Calculated properties

formula  space group  system  expt.  functional  result
Cs2YScTe4  P-3m1  -  -  r²SCAN  ΔHf -1.6 eV atom⁻¹
quaternary Heusler MnFeCoGa  F-43m  +0.75% biaxial strain in the (001) plane  unstrained MnFeCoGa (F-43m): saturation moment per atom = 0.8 μB (5 K, SQUID magnetometry)  PBEsol  net magnetization 0.8 μB per atom